Computed values

* (10-10)-oriented La2Fe3 surface in P-3m1, film thickness 10.5 Å: LDA (remark: doubtful: it includes the strain energy of another functional's geometry) surface energy 1.6 J/m2
* ZnSiO3 ilmenite, Na_Zn defect, 1 of 8 replaced: AM05 (remark: doubtful: the moment doesn't fit the electron count, so bands are partly filled on this k-mesh) cell spin magnetic moment 0.746 Bohr magnetons, largest on-site spin moment 0.041 Bohr magnetons
* CdHgZnS3 in P21, (100) surface, 18.1 Å film: HSE calculated direct gap Eg,dir 2.169 eV
* (010)-oriented GdNbO4 surface in C2/c, film thickness 16.5 Å: GGA-PBEsol mean distance to the closest neighbouring atom 1.940 Å, film thickness (nucleus to nucleus) 15.69 Å, separation of the closest pair of atoms 1.831 Å
* (110)-oriented Fr2Te3 surface in Cmc21, film thickness 13.9 Å: rMS-RPBEl electron affinity (EA) 2.8 eV
* Fr5Br2I3 in C2/m: HSE volume per atom 59 Å³/atom
* In3P2As in P-4m2, Ga_In defect (site 2 of 3), 1 of 24 replaced: r²SCAN energy of substitution -0.1 eV
* Sr4Ti3O10 in I4/mmm, Br_O defect (site 1 of 4), 10% Br doping: TASK calculated largest energy gap near the Fermi level 2.144 eV, calculated energy separation between the highest filled and lowest empty states 0.212 eV; vs experimental value: Sr4Ti3O10 (I4/mmm): band gap = 3.39 eV (film, 49.3 nm, in the basal plane, ellipsometry and reflectivity)